Compound & Space group & Functional & Result & measured \\
\hline
ilmenite-type MnNiO$_3$ & - & r²SCAN+U & direction-averaged coefficient of linear thermal expansion (CLTE) at 300 K 7.0 10⁻⁶/K; average linear CTE (300–1000 K) 8.8 10⁻⁶/K; full-QHA average linear expansion coefficient α at 300 K 7.2 10⁻⁶/K; Gruneisen constant at 300 K 1.33; isochoric temperature derivative of pressure at 300 K 4.2 MPa/K; ΔV$_{ZP}$/V$_{static}$ 0.85 % of volume & - \\
tantalum metal & P$\bar{4}$2$_1$m & r²SCAN & direction-averaged coefficient of linear thermal expansion (CLTE) at 300 K 5.3 10⁻⁶/K; average linear CTE (300–1000 K) 5.5 10⁻⁶/K; full-QHA average linear expansion coefficient α at 300 K 5.5 10⁻⁶/K; Gruneisen constant at 300 K 1.47; isochoric temperature derivative of pressure at 300 K 3.3 MPa/K; ΔV$_{ZP}$/V$_{static}$ 0.15 % of volume & Ta (bcc, Im-3m): Grüneisen parameter = 1.75; Ta (β, P-421m): linear thermal expansion coefficient = 6 10⁻⁶/K (film) \\
MoB & I41/amd & r²SCAN & direction-averaged coefficient of linear thermal expansion (CLTE) at 300 K 5.5 10⁻⁶/K; average linear CTE (300–1000 K) 6.7 10⁻⁶/K; full-QHA average linear expansion coefficient α at 300 K 5.7 10⁻⁶/K; electronic component α$_e$ of the coefficient of thermal expansion 0.1 10⁻⁶/K; Gruneisen constant at 300 K 1.75; isochoric temperature derivative of pressure at 300 K 5.3 MPa/K & - \\
Cu$_2$BaO$_3$ & Cmmm & r²SCAN & direction-averaged coefficient of linear thermal expansion (CLTE) at 300 K 11.5 10⁻⁶/K; full-QHA average linear expansion coefficient α at 300 K 12.3 10⁻⁶/K; Gruneisen constant at 300 K 1.23; isochoric temperature derivative of pressure at 300 K 2.9 MPa/K; ΔV$_{ZP}$/V$_{static}$ 0.69 % of volume; average atomic volume at 300 K 15.13 Å³/atom & - \\
Al$_2$Y$_3$ & P4$_2$/mnm & r²SCAN & direction-averaged coefficient of linear thermal expansion (CLTE) at 300 K 11.3 10⁻⁶/K; average linear CTE (300–1000 K) 11.9 10⁻⁶/K; full-QHA average linear expansion coefficient α at 300 K 11.9 10⁻⁶/K; electronic component α$_e$ of the coefficient of thermal expansion 0.1 10⁻⁶/K; Gruneisen constant at 300 K 1.34; isochoric temperature derivative of pressure at 300 K 2.1 MPa/K & - \\
ordered ZnTe$_{0.125}$Se$_{0.875}$ & F$\bar{4}$3m & r²SCAN & direction-averaged coefficient of linear thermal expansion (CLTE) at 300 K 8.3 10⁻⁶/K; average linear CTE (300–1000 K) 8.8 10⁻⁶/K; full-QHA average linear expansion coefficient α at 300 K 8.6 10⁻⁶/K; Gruneisen constant at 300 K 0.92; isochoric temperature derivative of pressure at 300 K 1.5 MPa/K; ΔV$_{ZP}$/V$_{static}$ 0.40 % of volume & - \\
Sr5V3O13 & P63/m & r²SCAN & direction-averaged coefficient of linear thermal expansion (CLTE) at 300 K 11.4 10⁻⁶/K; average linear CTE (300–1000 K) 12.5 10⁻⁶/K; full-QHA average linear expansion coefficient α at 300 K 12.2 10⁻⁶/K; Gruneisen constant at 300 K 1.17; isochoric temperature derivative of pressure at 300 K 2.4 MPa/K; ΔV$_{ZP}$/V$_{static}$ 0.69 % of volume & - \\
Ti3InN & Pm-3m & r²SCAN & direction-averaged coefficient of linear thermal expansion (CLTE) at 300 K 5.3 10⁻⁶/K; average linear CTE (300–1000 K) 5.8 10⁻⁶/K; full-QHA average linear expansion coefficient α at 300 K 5.4 10⁻⁶/K; electronic component α$_e$ of the coefficient of thermal expansion -0.3 10⁻⁶/K; Gruneisen constant at 300 K 0.94; isochoric temperature derivative of pressure at 300 K 2.3 MPa/K & - \\
RuIn3 & P42/mnm & r²SCAN & direction-averaged coefficient of linear thermal expansion (CLTE) at 300 K 8.1 10⁻⁶/K; average linear CTE (300–1000 K) 8.4 10⁻⁶/K; full-QHA average linear expansion coefficient α at 300 K 8.5 10⁻⁶/K; Gruneisen constant at 300 K 1.27; isochoric temperature derivative of pressure at 300 K 2.2 MPa/K; ΔV$_{ZP}$/V$_{static}$ 0.29 % of volume & - \\
RhMnAs & P$\bar{6}$2m & r²SCAN & direction-averaged coefficient of linear thermal expansion (CLTE) at 300 K 13.6 10⁻⁶/K; average linear CTE (300–1000 K) 14.2 10⁻⁶/K; full-QHA average linear expansion coefficient α at 300 K 14.9 10⁻⁶/K; electronic component α$_e$ of the coefficient of thermal expansion 0.1 10⁻⁶/K; Gruneisen constant at 300 K 2.20; isochoric temperature derivative of pressure at 300 K 5.8 MPa/K & - \\
β-indium(III) sulfide & - & r²SCAN & direction-averaged coefficient of linear thermal expansion (CLTE) at 300 K 9.4 10⁻⁶/K; average linear CTE (300–1000 K) 10.0 10⁻⁶/K; full-QHA average linear expansion coefficient α at 300 K 9.7 10⁻⁶/K; Gruneisen constant at 300 K 1.01; isochoric temperature derivative of pressure at 300 K 1.6 MPa/K; ΔV$_{ZP}$/V$_{static}$ 0.46 % of volume & linear thermal expansion coefficient = 11.7 10⁻⁶/K (tetragonal beta, ordered-vacancy defect spinel, in the basal plane, 309 to 704 K, temperature-dependent synchrotron powder XRD) \\
8H-zinc sulphide & - & r²SCAN & direction-averaged coefficient of linear thermal expansion (CLTE) at 300 K 7.1 10⁻⁶/K; average linear CTE (300–1000 K) 8.0 10⁻⁶/K; full-QHA average linear expansion coefficient α at 300 K 7.3 10⁻⁶/K; Gruneisen constant at 300 K 0.86; isochoric temperature derivative of pressure at 300 K 1.6 MPa/K; ΔV$_{ZP}$/V$_{static}$ 0.53 % of volume & ZnS (phase not stated): linear thermal expansion coefficient = 6.5 10⁻⁶/K, Grüneisen parameter = 0.63 (298 K) \\
antiperovskite SnCa$_3$O & - & r²SCAN & direction-averaged coefficient of linear thermal expansion (CLTE) at 300 K 14.8 10⁻⁶/K; average linear CTE (300–1000 K) 15.6 10⁻⁶/K; full-QHA average linear expansion coefficient α at 300 K 15.8 10⁻⁶/K; Gruneisen constant at 300 K 1.54; isochoric temperature derivative of pressure at 300 K 2.6 MPa/K; ΔV$_{ZP}$/V$_{static}$ 0.67 % of volume & - \\
Y$_5$Ge$_3$ & P6$_3$/mcm & r²SCAN & direction-averaged coefficient of linear thermal expansion (CLTE) at 300 K 10.2 10⁻⁶/K; average linear CTE (300–1000 K) 10.6 10⁻⁶/K; full-QHA average linear expansion coefficient α at 300 K 10.7 10⁻⁶/K; electronic component α$_e$ of the coefficient of thermal expansion 0.1 10⁻⁶/K; Gruneisen constant at 300 K 1.38; isochoric temperature derivative of pressure at 300 K 2.2 MPa/K & - \\
SrRuO3 & Pnma & r²SCAN & direction-averaged coefficient of linear thermal expansion (CLTE) at 300 K 8.3 10⁻⁶/K; average linear CTE (300–1000 K) 9.8 10⁻⁶/K; full-QHA average linear expansion coefficient α at 300 K 8.7 10⁻⁶/K; electronic component α$_e$ of the coefficient of thermal expansion 0.1 10⁻⁶/K; Gruneisen constant at 300 K 1.63; isochoric temperature derivative of pressure at 300 K 4.6 MPa/K & linear thermal expansion coefficient = 10.3 10⁻⁶/K (mean coefficient, undoped, dilatometry and HT-XRD) \\
delafossite copper gallium oxide & - & r²SCAN & direction-averaged coefficient of linear thermal expansion (CLTE) at 300 K 6.9 10⁻⁶/K; average linear CTE (300–1000 K) 8.4 10⁻⁶/K; full-QHA average linear expansion coefficient α at 300 K 7.0 10⁻⁶/K; Gruneisen constant at 300 K 1.14; isochoric temperature derivative of pressure at 300 K 3.3 MPa/K; ΔV$_{ZP}$/V$_{static}$ 0.75 % of volume & - \\
V2B3 & Cmcm & r²SCAN & direction-averaged coefficient of linear thermal expansion (CLTE) at 300 K 5.6 10⁻⁶/K; average linear CTE (300–1000 K) 7.5 10⁻⁶/K; full-QHA average linear expansion coefficient α at 300 K 5.7 10⁻⁶/K; electronic component α$_e$ of the coefficient of thermal expansion 0.1 10⁻⁶/K; Gruneisen constant at 300 K 1.48; isochoric temperature derivative of pressure at 300 K 4.7 MPa/K & - \\
GeSi3 & P-4m2 & r²SCAN & direction-averaged coefficient of linear thermal expansion (CLTE) at 300 K 3.7 10⁻⁶/K; average linear CTE (300–1000 K) 4.6 10⁻⁶/K; full-QHA average linear expansion coefficient α at 300 K 3.7 10⁻⁶/K; Gruneisen constant at 300 K 0.60; isochoric temperature derivative of pressure at 300 K 0.98 MPa/K; ΔV$_{ZP}$/V$_{static}$ 0.46 % of volume & - \\
In$_4$GeS$_4$ & Pa$\bar{3}$ & r²SCAN & direction-averaged coefficient of linear thermal expansion (CLTE) at 300 K 6.8 10⁻⁶/K; average linear CTE (300–1000 K) 7.3 10⁻⁶/K; full-QHA average linear expansion coefficient α at 300 K 7.0 10⁻⁶/K; Gruneisen constant at 300 K 0.44; isochoric temperature derivative of pressure at 300 K 0.66 MPa/K; ΔV$_{ZP}$/V$_{static}$ 0.37 % of volume & - \\
C15 NbCr2 & Fd-3m & r²SCAN & direction-averaged coefficient of linear thermal expansion (CLTE) at 300 K 5.6 10⁻⁶/K; average linear CTE (300–1000 K) 6.1 10⁻⁶/K; full-QHA average linear expansion coefficient α at 300 K 5.7 10⁻⁶/K; electronic component α$_e$ of the coefficient of thermal expansion 0.1 10⁻⁶/K; Gruneisen constant at 300 K 1.43; isochoric temperature derivative of pressure at 300 K 4.0 MPa/K & - \\
In$_3$Au$_3$Sr & Pmmn & r²SCAN & direction-averaged coefficient of linear thermal expansion (CLTE) at 300 K 18.2 10⁻⁶/K; full-QHA average linear expansion coefficient α at 300 K 21.0 10⁻⁶/K; Gruneisen constant at 300 K 2.22; isochoric temperature derivative of pressure at 300 K 3.9 MPa/K; ΔV$_{ZP}$/V$_{static}$ 0.37 % of volume; average atomic volume at 300 K 23.86 Å³/atom & - \\
ordered Ge$_{0.75}$Si$_{0.25}$O$_2$ & P3$_2$21 & r²SCAN & direction-averaged coefficient of linear thermal expansion (CLTE) at 300 K 7.7 10⁻⁶/K; average linear CTE (300–1000 K) 9.3 10⁻⁶/K; full-QHA average linear expansion coefficient α at 300 K 7.9 10⁻⁶/K; Gruneisen constant at 300 K 0.45; isochoric temperature derivative of pressure at 300 K 0.94 MPa/K; ΔV$_{ZP}$/V$_{static}$ 0.79 % of volume & - \\
Bi$_3$Ba$_5$ & P6$_3$/mcm & r²SCAN+rVV10 & direction-averaged coefficient of linear thermal expansion (CLTE) at 300 K 18.7 10⁻⁶/K; full-QHA average linear expansion coefficient α at 300 K 22.0 10⁻⁶/K; electronic component α$_e$ of the coefficient of thermal expansion 0.1 10⁻⁶/K; Gruneisen constant at 300 K 1.50; isochoric temperature derivative of pressure at 300 K 1.4 MPa/K; ΔV$_{ZP}$/V$_{static}$ 0.24 % of volume & - \\
ordered Ga$_{0.75}$Al$_{0.25}$N & Pm & r²SCAN & direction-averaged coefficient of linear thermal expansion (CLTE) at 300 K 3.6 10⁻⁶/K; average linear CTE (300–1000 K) 5.2 10⁻⁶/K; full-QHA average linear expansion coefficient α at 300 K 3.7 10⁻⁶/K; Gruneisen constant at 300 K 0.85; isochoric temperature derivative of pressure at 300 K 2.1 MPa/K; ΔV$_{ZP}$/V$_{static}$ 0.72 % of volume & - \\